Simulation summary

Formula & Symmetry & System & Method & Remark & Result & lab value \\
\hline
rhombohedral Al7As2Sb5 & R3m & - & HISS+SOC & - & computed smallest direct gap 1.186 eV & - \\
CdI2-type nickel dioxide & - & +0.75% uniaxial deformation along [1-100] & r2SCAN+rVV10 & - & computed smallest direct gap 1.351 eV & - \\
cubic HfNi3 & Pm-3m & - & HSE06 & - & bulk modulus 193 GPa & - \\
Mn2Co3Tl & Cmmm & - & r2SCAN & - & density of states within about 0.2 eV of the Fermi level 0.575 states/eV per atom; spin polarisation near the Fermi level -25.11 %; largest spin moment on one atom 3.530 μB & - \\
monoclinic ordered MgSe0.75Te0.25 & Cm & -1% uniaxial deformation along [010] & LDA & - & computed smallest direct gap 1.948 eV & - \\
rhombohedral CrFeF6 & R-3 & - & r2SCAN & not the ground state; doubtful & electron effective mass 4.33 m_e & - \\
monoclinic sodium ozonide & P2_1 & - & HSE06 & doubtful: it relaxed to a cell whose proportions differ from the given one's by over 8% & volume 13.6 Å³/atom & NaO3 (Imm2): volume 13.33 Å³/atom (diffraction) \\
tetragonal PrMn2GeSi & I4mm & - & HSE06 & doubtful & volume 19.5 Å³/atom & - \\
tetragonal HfFeNiSi2 & I-4m2 & -2.4% uniaxial deformation along [001] & AM05 & - & volume 13.1 Å³/atom & - \\
cubic magnesium iron hydride & Fm-3m & - & LDA & - & computed smallest direct gap 1.741 eV & - \\
monoclinic Al2ZrN2 & C2/m & - & r2SCAN+rVV10 & - & computed band gap 0.00 eV & - \\
trigonal In5GaP4As2 & P3m1 & fixed In5GaP4Sb2 cell & HSE06 & - & computed smallest direct gap 0.338 eV & - \\
HfMo2N2 & Immm & - & HSE06 & - & formation energy -0.63 eV/atom & - \\
orthorhombic yttrium scandate & Imma & pressurized to 15 GPa & r2SCAN+D3(BJ)-ATM & - & lowest optical phonon at the zone centre (negative if imaginary) -121.6 cm⁻¹; mean electronic relative permittivity 4.398; long-wavelength refractive index (mean over directions) 2.097 & - \\
trigonal VSi5C6 & P3m1 & - & MS-B86bl & - & density of states within about 0.4 eV of the Fermi level 0.128 states/eV per atom; spin polarisation near the Fermi level 57.06 %; largest spin moment on one atom 0.921 μB & - \\
Cs2MgPbTe4 & I-42m & - & r2SCAN+rVV10 & - & formation energy -0.87 eV/atom & - \\
cubic magnesium hexafluorotitanate & Fm-3m & - & PET-MAD-S 1.6 (machine-learned potential) & - & longitudinal speed of sound in a polycrystal 7.167 km/s; transverse speed of sound in a polycrystal 4.014 km/s; elastic Debye temperature 549.2 K & - \\
AlBAs2 & P-4m2 & +1% biaxial strain in the (001) plane & RS-DDH & - & computed smallest direct gap 1.270 eV & - \\
In2Ga2S3Se & P3m1 & at 3 GPa & rVV10 & - & computed smallest direct gap 0.568 eV & - \\
orthorhombic EuCa2Zn2 & Cmmm & - & HISS & - & bulk modulus 23 GPa & - \\
tetragonal Cs2MgI2Cl2 & I4/mmm & - & PBEsol+D3(BJ) & - & volume 33.8 Å³/atom & - \\
monoclinic Mg2ZnCdTe4 & Pm & - & PBEsol+D3(BJ) & - & hole mass (harmonic mean over directions) 0.309 m_e & - \\
tetragonal SrCd2PtPb & I4mm & - & MACE-MPA-0 (machine-learned potential) & - & lowest optical phonon at the zone centre (negative if imaginary) 48.01 cm⁻¹ & - \\
tetragonal hafnium silicate & I4_1/amd & under biaxial strain of +2% in the (100) plane & PET-MAD-S 1.6 (machine-learned potential) & - & volume 11.1 Å³/atom & unstrained HfSiO4 (I41/amd): volume 10.73 Å³/atom (diffraction) \\